Computed values

With r2SCAN, we obtain for La2ScFeO6 [P4/mmm, no. 123] a magnetic moment per atom of 0.43 μ_B/atom.
Calculations on Li2Mn3GaO8 [R-3m, no. 166] (+2.25% shear deformation between [11-20] and [0001]) with r2SCAN yield a magnetic moment per atom of 0.57 μ_B/atom.
Calculations on Ni6CuAl [P4/mmm, no. 123] with r2SCAN yield a magnetic moment per atom of 0.32 μ_B/atom.
With PBEsol, we obtain for TiBiO3 [Pm-3m] a magnetic moment per atom of 0.00 μ_B/atom.
Calculations on MnFe3Ni4 [P2/m, no. 10] (under biaxial strain of +1.5% in the (001) plane) with AM05 yield a magnetic moment per atom of 1.52 μ_B/atom.
With r2SCAN, we obtain for ZrMo2IrSi4 [Pm, no. 6] a magnetic moment per atom of 0.11 μ_B/atom.
With PBE, we obtain for Cr6Co7Ga16 [Fm-3m, no. 225] a magnetic moment per atom of 0.58 μ_B/atom.
With r2SCAN+D3(BJ)-ATM, we obtain for potassium hexafluororhodate(IV) (K2RhF6) [P-3m1, no. 164] a magnetic moment per atom of 0.11 μ_B/atom.
With PBE, we obtain for PdMnSb [F-43m, no. 216] (lattice fixed to that of NiMnSb) a magnetic moment per atom of 1.33 μ_B/atom. Experiment gives unstrained PdMnSb (C1b, F-43m) a saturation moment per atom of 1.32 μB.
With PBE+U, we obtain for K3VB2O6 [Pnnm, no. 58] a magnetic moment per atom of 0.17 μ_B/atom.
With PBE, we obtain for Mg2NiCu [P63mc, no. 186] a magnetic moment per atom of 0.00 μ_B/atom.
Calculations on L12 Ni3Ga with LAK yield a magnetic moment per atom of 0.27 μ_B/atom. As measured, Ni3Ga (Pm-3m) has a saturation moment per atom of 0.029 μB (doped with 0.1 at.% Fe; printed per Fe atom, magnetization).
Calculations on FeCoNi6 [P4/mmm, no. 123] with PBE yield a magnetic moment per atom of 1.05 μ_B/atom.
With PBE, we obtain for CoPtCu [P3m1, no. 156] (lattice fixed to that of CoNiCu) a magnetic moment per atom of 0.56 μ_B/atom.
With PBE+U, we obtain for a two-dimensional (2D) nanosheet of iron phosphorus trisulfide (FePS3) a magnetic moment per atom of 0.80 μ_B/atom.
With HSE06, we obtain for CrVSe4 [Imma, no. 74] (at p = 1 GPa) a magnetic moment per atom of 0.60 μ_B/atom.
With LDA, we obtain for MnZnTiO4 [Imma, no. 74] (-1.5% uniaxial strain parallel to [001]) a magnetic moment per atom of 0.69 μ_B/atom.
Calculations on potassium cobalt fluoride (KCoF3) [P4/mmm, no. 123] with PBE yield a magnetic moment per atom of 0.00 μ_B/atom.
With LAK, we obtain for gadolinium oxybromide (GdOBr) [P4/nmm, no. 129] a magnetic moment per atom of 2.33 μ_B/atom.
Calculations on RbFe11O17 [R3m, no. 160] with PBE+U yield a magnetic moment per atom of 0.17 μ_B/atom.
With PBEsol, we obtain for LiInCo2O4 [C2/m, no. 12] (lattice fixed to that of LiAgCo2O4) a magnetic moment per atom of 0.75 μ_B/atom.
With PBE, we obtain for MnPtPdNi [Pmmm, no. 47] a magnetic moment per atom of 1.14 μ_B/atom.
With PBEsol, we obtain for Ni8CN [P4/mmm] a magnetic moment per atom of 0.22 μ_B/atom.
With PBEsol, we obtain for MnFe2Ni9 [P4/mmm, no. 123] (under biaxial strain of +1.5% in the (001) plane) a magnetic moment per atom of 1.21 μ_B/atom.
Calculations on TiV2NbO8 [Pm] with r2SCAN yield a magnetic moment per atom of 0.25 μ_B/atom.
Calculations on L10 iron palladium with PBEsol yield a magnetic moment per atom of 1.65 μ_B/atom. Experimentally, Fe0.5Pd0.5 (alloy, Fm-3m) has a saturation moment per atom of 1.586 μB.
With PBE, we obtain for Mn3Fe3Sn2 [P-6m2, no. 187] a magnetic moment per atom of 1.43 μ_B/atom.
Calculations on PtNi2 [I4/mmm, no. 139] (lattice fixed to that of PtCu2) with LDA (VWN) yield a magnetic moment per atom of 0.53 μ_B/atom.
With PBE, we obtain for MnFePdNi5 [P4/mmm, no. 123] (under biaxial strain of +1.6% in the (100) plane) a magnetic moment per atom of 1.24 μ_B/atom.
Calculations on Mn3CuAu2Sn2 [Amm2, no. 38] (+2% uniaxial strain parallel to [100]) with PBEsol yield a magnetic moment per atom of 1.30 μ_B/atom.
With HSE06@PBE, we obtain for ReAg2Cl6 [R-3] (-0.8% biaxial strain in the (0001) plane) a magnetic moment per atom of 0.33 μ_B/atom.
Calculations on vanadium(III) oxyfluoride (VOF) [P21/c, no. 14] (+0.5% uniaxial strain parallel to [001]) with PBEsol yield a magnetic moment per atom of 0.67 μ_B/atom.